DFT results

At the DFT-r2SCAN level, Bi₂O₆RuTi (R3̄m) shows a volume of 13 Å³/atom.
At the MACE-MPA-0 (machine-learned potential) level, AgBaBi (P6₃/mmc) ((112̄0) in-plane biaxial strain of +1.5%) shows a volume of 34 Å³/atom. Experimentally, unstrained AgBaBi (P63/mmc) has a volume of 32.39 Å³/atom (diffraction).